First-principles data

compound	space group	system	method	result	experimental value
VCrF5	C2/c	-	PBE	max. atomic moment 2.36 μB; magnetisation μ0M 0.00 T; energy of the lowest non-ferromagnetic order relative to the ferromagnetic state -10 meV per magnetic atom	saturation moment per atom = 0.123 μB
SnTl2F6	Fm-3m	-	r2SCAN+rVV10	incompressibility 25 GPa	-
AlGaIr	F-43m	-	r2SCAN	mean atomic volume 16.8 Å3/atom	-
Sc2RuAl	P4/mmm	-	PBE	mass density 5.01 g/cm^3; cohesive energy 5.18 eV/atom; DOS at EF 0.42 per eV per atom	-
Li8SiO6	P6_3cm	-	the RPA on the volume (on PBEsol's orbitals)	V0 (RPA) 8.97 Å3/atom	volume = 9.03 Å³/atom (diffraction)
CuTlS	P4/nmm	compare: structure	LDA against the same structure	ΔE (LDA) relative to the lower-lying structure reported for this attempt 18 meV per atom	-
BaZnAl	Pnma	-	LDA	mass density 5.36 g/cm^3; DOS at EF 0.72 per eV per atom	-
inverse spinel TiMg2O4	Imma	-	r2SCAN+rVV10	magnetization M 0.00 μB/atom	-
FeLaSrO4	I4mm	-	r2SCAN	mean atomic volume 13.5 Å3/atom	-
TiBe2N2	P6_3/mmc	-	PBE	ΔHf -1.14 eV/atom	-
ordered CoI1.5Cl0.5	I4_1/acd	-	r2SCAN+rVV10	ΔHf -0.42 eV/atom	-
FeF2	C2/m	-	r2SCAN+U	mass density 4.27 g/cm^3; decomposition energy (negative if stable) 48 meV per atom	FeF2 (rutile, P42/mnm): density = 4.28 g/cm³
Rb2Te2	P-62m	-	r2SCAN+rVV10	magnetization M 0.00 μB/atom	-
ThCu2Se4	Cccm	-	r2SCAN+rVV10	magnetization M 0.00 μB/atom	-
FeClF2	P42_12	-	r2SCAN+rVV10	ΔHf -2.09 eV/atom	-
CsP2N3F2	P31m	-	r2SCAN+rVV10	magnetization M 0.00 μB/atom	-
YH2Cl	R-3m	-	r2SCAN+rVV10	ΔHf -1.45 eV/atom	-
orthorhombic VErO3	-	-	r2SCAN+U	mass density 8.05 g/cm^3	-
Cr2NF3	Imm2	-	r2SCAN+U	mass density 3.85 g/cm^3; decomposition energy (negative if stable) 369 meV per atom; DOS at EF 0.26 per eV per atom	-
Ni8As	I4/mmm	-	PBE	mass density 9.00 g/cm^3; decomposition energy (negative if stable) 30 meV per atom; cohesive energy 4.62 eV/atom; DOS at EF 1.33 per eV per atom	-
Mn2LiCsSb2	I4mm	-	HSE06	calculated bandgap energy 1.19 eV	-
In4PtLa	Cmcm	-	r2SCAN	magnetization M 0.00 μB/atom	-
FePSe	P21/c	-	r2SCAN+rVV10	calculated bandgap energy 1.22 eV	-
CaEu2P2O8	R-3m	-	r2SCAN	mass density 5.52 g/cm^3; cohesive energy 5.86 eV/atom	-